First-principles data

DFT (PBEsol) predicts that ThGd (Pm-3m) (remark: not the ground state) has a formation energy of 0.16 eV/atom. DFT-LDA predicts that CsCl-type KI has a volume of 35.2 Å³/atom. Experiment gives KI (Fm-3m) a volume of 43.78 Å³/atom (diffraction). HSEsol predicts that WO2 (R3m) has a calculated band gap of 1.55 eV. rev-vdW-DF2 predicts that VBiCl (P3m1) has a mean Fermi velocity of 1.806 10⁵ m/s and a largest spin moment on one atom of 1.050 μB. PBE+D3(BJ) gives TiMo2ReS8 (Imm2) (+1% uniaxial strain along [100]) a density of states within about 0.4 eV of the Fermi level of 0.185 states/eV per atom, an energy relative to the unstrained cell of 0.977 meV/atom and a uniaxial stress, positive in tension of 1.978 GPa. PET-OMat-S (machine-learned potential) gives fluorite PrO2 (at a pressure of 12 GPa) a lowest optical phonon at the zone centre (negative if imaginary) of 284.7 cm⁻¹. DFT (PBEsol) predicts that ordered Al1.5Ga0.5O3 (R32) (R32 site ordering, fraction of unlike pairs = 46%) (remark: doubtful: it includes the strain energy of another functional's geometry) has a formation energy of -2.77 eV/atom. DFT (PBE) predicts that Li2VNbS6 (R3) has a density of 3.098 g/cm³, a mean distance to the nearest neighbour of 2.304 Å, a lattice constant a of 6.252 Å, a lattice constant c of 16.63 Å and a mean distance from the V site to its 6 nearest neighbours of 2.401 Å. PBE0 gives Pb5S2Se2Te (I-4m2) (remark: doubtful: the cell's symmetry or starting geometry may have kept it from a lower structure) a calculated smallest direct gap of 1.619 eV. DFT (PBEsol) gives WVO4 (Pc) a formation energy of -2.26 eV/atom. CHGNet 0.3.0 (machine-learned potential) gives CaB2SnO6 (R-3) (-1.5% biaxial strain in the (10-10) plane) a volume of 11.2 Å³/atom. Measurements on unstrained CaB2SnO6 (R-3) find a volume of 10.96 Å³/atom (diffraction). Stillinger-Weber (force field) predicts that Zn5SSe2Te2 (Imm2) (uniaxially strained by -0.8% along [100]) has an energy relative to the unstrained cell of 0.518 meV/atom and a uniaxial stress, positive in tension of -0.847 GPa. HSE06 hybrid DFT predicts that TiSiC2 (P3m1) (+1.5% biaxial strain in the (0001) plane, other dimensions held) has a calculated smallest direct gap of 1.791 eV. DFT (PBEsol) gives a sheet of ZrSnSe4 a lattice constant a of 3.716 Å, a lattice constant b of 6.667 Å, a mean distance to the nearest neighbour of 2.681 Å and a height between the outermost atoms of 3.195 Å. DFT (PBEsol) gives a sheet of ZrPb3S8 a calculated band gap of 0.00 eV. MACE-MPA-0 (machine-learned potential) predicts that ordered In0.5Al1.5O3 (R3) has an elastic constant C44 of 98.89 GPa, a Poisson's ratio (Hill average) of 0.272, a longitudinal speed of sound in a polycrystal of 8.345 km/s, a transverse speed of sound in a polycrystal of 4.672 km/s and an elastic Debye temperature of 725.9 K. DFT (PBEsol) gives TiAl3-type VPd3 a lattice constant a of 3.815 Å, a lattice constant c of 7.705 Å, a density of 10.96 g/cm³ and a mean distance to the nearest neighbour of 2.698 Å. In experiments on it, a = 3.847, c = 7.753 Å (D022). MACE-MPA-0 (machine-learned potential) gives zinc-blende GaAs a volume of 23.6 Å³/atom. Experimentally, it has a volume of 22.59 Å³/atom (diffraction). DFT-LDA gives WMoS3Te (P3m1) ((0001)-plane biaxial strain: +3%, cell clamped out of plane) a calculated band gap of 0.00 eV. DFT (PBE) gives ordered Al0.5In0.5N (P4/mmm) (remark: without LO-TO splitting) a highest zone-center phonon frequency of 613 cm-1. r2SCAN+rVV10 gives TaMo2CuAl7 (Cm) a density of states within about 0.4 eV of the Fermi level of 0.367 states/eV per atom. SevenNet-l3i5+D3(BJ) (machine-learned potential) gives ordered Sc0.8Al0.2N (I4/mmm) (remark: without LO-TO splitting) a highest zone-center phonon frequency of 744 cm-1. SevenNet-0 (machine-learned potential) predicts that Na6AsBi (P-6m2) has a shear modulus (Hill average) of 5.86 GPa, a Young's modulus (Hill average) of 15.77 GPa, an elastic constant C11 of 24.73 GPa, an elastic constant C12 of 17.58 GPa, an elastic constant C13 of 8.99 GPa and an elastic constant C33 of 33.49 GPa. DFT (PBE) predicts that ScPt (Pm-3m) (on the lattice of ScRu) has a mean Fermi velocity of 7.757 10⁵ m/s.